* orthorhombic calcium lanthanum yttrium telluride (CaLaY2Te4) in Imma, Imma configuration, 46% heteroatomic pairs: optB86b-vdW density of states within about 0.4 eV of the Fermi energy 0.562 states/eV per atom
* hexagonal SrKCO3F in P-6m2, under biaxial strain of -1% in the (0001) plane: HSE06@PBE calculated bandgap energy 6.03 eV [measured: unstrained SrKCO3F (P-6m2): optical gap = 6.36 eV (single crystal, UV transmission cut-off wavelength)]
* triclinic C4H6N2O4 in P-1, P = 2 GPa: TASK (remark: doubtful) direction-averaged hole mass mh (harmonic mean) 3.111 m0
* monoclinic tantalum palladium telluride (TaPdTe4) in Cm, under biaxial strain of +1% in the (100) plane: DFT-HSE06 calculated bandgap energy 0.00 eV
* cubic intermetallic HfNiAgAl in F-43m: HSE12 lowest zone-center optical phonon frequency (negative if imaginary) 130.2 cm^-1
* monoclinic intermetallic V7Mo2 in C2/m, P = 4 GPa: MS0 density of states within about 0.2 eV of the Fermi energy 1.350 states/eV per atom
* monoclinic Pt3CoGeSi3 in Pm, under biaxial strain of -2.4% in the (010) plane: DFT-r2SCAN longest Co bond length in the first coordination shell 2.962 Å, ε⊥ (normal to the (010) plane) 2.718 %
* Mg2Zn3S2Te3 in R3m: DFT-r2SCAN lattice parameter a 4.203 Å, c lattice constant 51.90 Å, density 4.339 g/cm^3, average nearest-neighbor distance ⟨dNN⟩ 2.492 Å
* NaK5P2 in P3m1: HSEsol (remark: doubtful) direction-averaged hole mass mh (harmonic mean) 1.591 m0
* monoclinic intermetallic PdCo2Sn4 in C2/m, under biaxial strain of -0.8% in the (100) plane: MACE-MPA-0 (machine-learned potential) strain energy 1.384 meV/atom, average in-plane stress (σxx + σyy)/2 (tensile > 0) -1.481 GPa
* monoclinic Zn2Ca3BaN2As2 in Pm: DFT-PBEsol direction-averaged hole mass mh (harmonic mean) 0.208 m0, 50th-percentile optical transition energy 3.495 eV
* cubic AgBC4As4 in P-43m: DFT-r2SCAN formation energy per atom 1.21 eV per atom